AuAg3In [R3m]
functional: rSCAN
remark: doubtful
DOS within ~0.2 eV of E<sub>F</sub>: 0.316 states/eV per atom

ordered PtCoSi<sub>0.5</sub>Ge<sub>1.5</sub> [Pm, monoclinic]
functional: DFT-PBEsol
ΔH<sub>f</sub>: -0.51 eV/atom

InSc<sub>3</sub>O<sub>6</sub> [Pm, monoclinic]
functional: rev-vdW-DF2
volume: 12.7 Å^3/atom

LuRe<sub>2</sub>SiC [Cmcm, orthorhombic]
functional: DFT-PBE
density: 12.65 g cm⁻³
average nearest-neighbor distance: 2.197 Å
unit cell dimension a: 3.902 Å
cell parameter along the b axis: 10.91 Å
c lattice constant: 7.242 Å
⟨d⟩ from the Lu site to its 17 NNs: 3.144 Å

RuH<sub>3</sub> [R-3c, rhombohedral]
functional: DFT-PBE
DOS within ~0.4 eV of E<sub>F</sub>: 0.478 states/eV per atom
spin polarization near the Fermi level: -13.16 %
highest spin magnetic moment among all atomic sites: 0.326 μB

CoCuSn<sub>8</sub> [C222, orthorhombic], fixed CoAuSn<sub>8</sub> cell
functional: DFT-PBEsol
DOS within ~0.2 eV of E<sub>F</sub>: 0.448 states/eV per atom

RuCoNi<sub>2</sub> [R3m, rhombohedral]
functional: MACE-MPA-0 (machine-learned potential)
remark: without LO-TO splitting
highest phonon wavenumber at q = 0 (without LO–TO splitting): 257 cm-1

CoCl<sub>2</sub>, two-dimensional (2D) nanosheet, uniaxially strained by +1% along a shortest lattice vector
functional: DFT-PBE
CBM depth below vacuum: 5.89 eV

Fe<sub>4</sub>CoNi<sub>3</sub> [I4/mmm, tetragonal], uniaxial [001] strain of +3%, laterally clamped
functional: DFT-PBEsol
average nearest-neighbor distance: 2.481 Å
shortest Ni–neighbor distance in the first coordination shell: 2.481 Å
maximum first-shell bond length around nickel: 2.511 Å

ThAu<sub>2</sub> [P6/mmm, hexagonal], at 4.5 GPa
functional: r2SCAN+SOC
theoretical E<sub>g</sub>: 0.00 eV

Zn3InAlO6 [R3m], -2.4% uniaxial strain along [1-100]
functional: DFT-PBEsol
c lattice constant: 41.59 Å
density: 5.745 g cm⁻³
average nearest-neighbor distance: 1.948 Å
shortest O–neighbor distance in the first coordination shell: 1.858 Å
maximum first-shell bond length around oxygen: 2.184 Å
mean transverse strain ε<sub>trans</sub>: 0.825 %

Fe<sub>7</sub>Pt<sub>8</sub>Ni [Cmmm, orthorhombic], at 8 GPa
functional: DFT-PBEsol
net magnetic moment μ: 1.43 μB per atom

TaSbV<sub>2</sub>O<sub>10</sub> [P4, tetragonal], -1.6% (001) biaxial strain
functional: DFT-PBEsol
hole effective mass m<sub>h</sub>* harmonically averaged over directions: 2.238 m₀
energy relative to the unstrained structure: 3.369 meV/atom
mean in-plane normal stress in the tension-positive convention: -2.286 GPa

ordered Si<sub>0.5</sub>Ge<sub>2.5</sub>N<sub>4</sub> [R-3m, rhombohedral]
functional: SevenNet-l3i5 (machine-learned potential)
second-order elastic constant C<sub>44</sub>: 137.0 GPa
Poisson's ratio from the Hill-averaged bulk and shear moduli: 0.230
Vickers hardness H<sub>V</sub> from an empirical formula: 22.89 GPa
longitudinal wave velocity of the polycrystalline aggregate: 8.492 km s⁻¹
S-wave velocity of the polycrystalline material: 5.027 km s⁻¹
θ<sub>D</sub> from elastic constants: 770.7 K

rock-salt SnP [Fm-3m]
functional: DFT-PBEsol
DOS within ~0.2 eV of E<sub>F</sub>: 0.315 states/eV per atom
Fermi velocity averaged over the Fermi surface: 14.08 10⁵ m/s
relative energy vs. the I4mm polymorph: -9.00 meV/atom

Ti3AlB [Pm-3m]
functional: DFT-PBE
ΔH<sub>f</sub>: -0.40 eV/atom

zinc-blende GaAs [F-43m], +4.5% shear strain between [110] and [001]
functional: PBE+D3
remark: without LO-TO splitting
highest phonon wavenumber at q = 0 (without LO–TO splitting): 268 cm-1
observed: unstrained GaAs (F-43m): highest zone-centre phonon 267.5 cm⁻¹ (zone-centre TO phonon)

ZrMo<sub>3</sub>N<sub>4</sub> [P-3m1, trigonal], +2.25% shear, axes [1-100] and [0001]
functional: SevenNet-0 (machine-learned potential)
energy relative to the unstrained structure: 1.781 meV/atom
shearing stress: 2.392 GPa

Ir<sub>3</sub>Pt [Pm-3m, cubic]
functional: DFT-PBE
remark: doubtful
Fermi velocity averaged over the Fermi surface: 4.362 10⁵ m/s

ordered Ge<sub>1.5</sub>Sn<sub>1.5</sub>N<sub>4</sub> [P-6, hexagonal]
functional: DFT-PBE
effective mass of electrons: 0.15 m₀

CdAg<sub>2</sub>Ge [Fm-3m, cubic]
functional: SCAN
DOS within ~0.2 eV of E<sub>F</sub>: 0.313 states/eV per atom
Fermi velocity averaged over the Fermi surface: 9.336 10⁵ m/s

Al4TeSe2S [R3m]
functional: PET-OMat-S+D3(BJ) (machine-learned potential)
ΔH<sub>f</sub>: -0.58 eV/atom

ordered Ge<sub>0.3</sub>Si<sub>0.7</sub> [R3m, rhombohedral], +1.5% (0001) biaxial strain
functional: DFT-PBE
volume: 21.8 Å^3/atom

KBr [Fm-3m, cubic], fixed KCl cell
functional: DFT (r2SCAN)
average nearest-neighbor distance: 3.145 Å
⟨d⟩ from the Br site to its 6 NNs: 3.145 Å

Ge2SSe, sheet, +0.5% biaxial strain in its plane
functional: PET-OMat-S (machine-learned potential)
remark: doubtful: it relaxed to a cell whose proportions differ from the given one's by over 8%
lowest q = 0 optical phonon frequency ν<sub>opt</sub> (minus sign if imaginary): 74.38 cm-1

AgCuIn [Cm, monoclinic], +3% biaxial strain parallel to (001), zero out-of-plane strain
functional: DFT-PBEsol
DOS within ~0.4 eV of E<sub>F</sub>: 0.254 states/eV per atom
energy relative to the unstrained structure: 18.66 meV/atom
mean in-plane normal stress in the tension-positive convention: 5.532 GPa

AgIn<sub>4</sub> [P-6m2, hexagonal]
functional: DFT-PBEsol
density: 8.007 g cm⁻³
average nearest-neighbor distance: 3.092 Å
unit cell dimension a: 3.282 Å
c lattice constant: 25.21 Å
⟨d⟩ from the In site to its 12 NNs: 3.251 Å

RuCu<sub>2</sub>Co<sub>2</sub> [I4/mmm, tetragonal]
functional: DFT-PBEsol
DOS within ~0.2 eV of E<sub>F</sub>: 0.993 states/eV per atom
spin polarization near the Fermi level: -33.83 %
highest spin magnetic moment among all atomic sites: 1.522 μB

GeSiO4 [Cmmm]
functional: PET-MAD-S 1.6 (machine-learned potential)
B<sub>0</sub>: 267 GPa

Nb2Se5 [Pbam]
functional: SCAN
remark: doubtful: the gap is so narrow that the bands may be inverted
hole effective mass m<sub>h</sub>* harmonically averaged over directions: 0.482 m₀

Ba<sub>3</sub>Fe<sub>2</sub>O<sub>5</sub>Se [P4/mmm, tetragonal]
functional: MACE-MPA-0 (machine-learned potential)
B<sub>0</sub>: 83 GPa

WMo3O8 [P-6m2], +1% uniaxial strain along [1-100]
functional: rev-vdW-DF2
effective mass of electrons: 0.65 m₀